First-principles data

| formula | space group | case | method | remark | result | expt. |
|---|---|---|---|---|---|---|
| orthorhombic AlGa<sub>2</sub>NSb<sub>2</sub> | Imm2, orthorhombic | - | r2SCAN | - | density of states within about 0.2 eV of the Fermi level 0.108 states/eV per atom | - |
| tetragonal Ga<sub>4</sub>NAs<sub>2</sub>Sb | I-4, tetragonal | - | PBEsol | - | formation energy -0.16 eV/atom | - |
| AlBeSiPN2 | No. 9 | - | r2SCAN | - | mean distance from N to its 4 nearest neighbours 1.860 Å; mean distance from P to its 4 nearest neighbours 2.163 Å | - |
| orthorhombic HgAg<sub>2</sub>GeSe<sub>2</sub>Te<sub>2</sub> | Fmm2, orthorhombic | uniaxial [100] strain of -3% | PET-MAD-S 1.6 (machine-learned potential) | without LO-TO splitting | highest zone-center phonon frequency 239 cm-1 | - |
| tetragonal Al<sub>2</sub>MgGeN<sub>4</sub> | I-42m, tetragonal | - | PBEsol on HSE06 bands+SOC | - | electron mobility at 300 K (mean over directions) 520.3 cm²/(V s); electron mobility at 300 K (in the basal plane) 553.3 cm²/(V s); electron mobility at 300 K (along c) 454.3 cm²/(V s); electron mobility at 300 K (in the strained plane, on average) 503.8 cm²/(V s); electron mobility at 300 K (normal to the strained plane) 553.3 cm²/(V s) | - |
| orthorhombic Ag<sub>4</sub>SrBaGe<sub>2</sub>Si<sub>2</sub> | Amm2, orthorhombic | - | r2SCAN | - | formation energy -0.32 eV/atom | - |
| hexagonal Ga<sub>4</sub>MgSr | P-6m2, hexagonal | - | PET-OMAD-S (machine-learned potential) | - | shear modulus (Hill average) 22.25 GPa; Young's modulus (Hill average) 57.75 GPa; elastic constant C11 89.37 GPa; elastic constant C12 44.02 GPa; elastic constant C13 33.07 GPa; elastic constant C33 51.56 GPa | - |
| orthorhombic divanadium trioxide (V<sub>2</sub>O<sub>3</sub>) | Immm, orthorhombic | - | optB86b-vdW+U | - | calculated band gap 0.00 eV | V2O3 (monoclinic, antiferromagnetic insulator, C2/c): band gap = 0.75 eV (single crystal, optical conductivity) |
| monoclinic Hf<sub>2</sub>HgZnLa<sub>2</sub>As<sub>6</sub> | Pm, monoclinic | - | r2SCAN | - | density 7.971 g/cm³; mean distance to the nearest neighbour 2.678 Å; lattice constant a 8.012 Å; lattice constant b 4.005 Å; lattice constant c 9.073 Å; β of the conventional cell 105.0 ° | - |
| cubic BiCu<sub>4</sub>Pd | F-43m, cubic | - | SCAN | - | volume 14.3 Å³/atom | - |
| InAlBAs3 | Cm | - | GW (G0W0 from PBEsol) | - | calculated band gap 0.90 eV | - |
| orthorhombic caesium lead bromide | - | - | PBEsol | - | formation energy -1.43 eV/atom | - |
| Rb2AgRhH6 | P-3m1 | - | PET-OMAD-S (machine-learned potential) | without LO-TO splitting | highest zone-center phonon frequency 1827 cm-1 | - |
| Hf2TaSe3Te3 | P3m1 | -4.5% biaxial strain in the (0001) plane, other dimensions held | rVV10 | without LO-TO splitting | highest zone-center phonon frequency 236 cm-1 | - |
| monoclinic Mo<sub>3</sub>Nb<sub>5</sub>C<sub>4</sub> | Cm, monoclinic | - | r²SCAN+D3(BJ)-ATM | - | density of states within about 0.4 eV of the Fermi level 0.416 states/eV per atom; energy of mixing from Mo2C and Nb2C in the P-3m1 structure -23.53 meV/atom | - |
| tetragonal Hf<sub>2</sub>N<sub>2</sub>S | I4/mmm, tetragonal | - | PBEsol | doubtful | mean electron effective mass 0.31 m_e | - |
| titanium(IV) oxide-II | - | ε = +2.4% along [010], all other strain components zero | r2SCAN | - | lowest optical phonon at the zone centre (negative if imaginary) 133.7 cm⁻¹; mean electronic relative permittivity 6.632; long-wavelength refractive index (mean over directions) 2.575 | unstrained TiO2 (phase not stated): refractive index = 2.7 (at 632 nm, 298 K); unstrained TiO2 (rutile, P42/mnm): electronic permittivity = 7.33 (low temperature) |
| monoclinic Mo<sub>2</sub>SrBaO<sub>8</sub> | Pm, monoclinic | ε<sub>biax</sub> = -0.8% in the (100) plane | HSE06 | - | lowest optical phonon at the zone centre (negative if imaginary) 42.85 cm⁻¹ | - |
| CaRu2S6 | P-31m | - | r2SCAN | - | formation energy -0.71 eV/atom | - |
| theta-CuAl<sub>2</sub> | - | - | PBEsol | - | volume 14.5 Å³/atom | volume = 14.96 Å³/atom (diffraction) |
| fluorite-type In<sub>2</sub>Au | - | ε = +1.6% along [111], all other strain components zero | AM05 | without LO-TO splitting | highest zone-center phonon frequency 129 cm-1 | - |
| 2H-metallic silver | - | - | PBEsol | - | lowest optical phonon at the zone centre (negative if imaginary) 68.74 cm⁻¹ | - |
| tetragonal zircon BiVO4 | I41/amd | - | PET-OMAD-S (machine-learned potential) | - | bulk modulus 117 GPa | BiVO4 (C2/c): bulk modulus = 150 GPa |
| Ba2CaAu | P4/mmm | - | PBEsol | - | bulk modulus 20 GPa | - |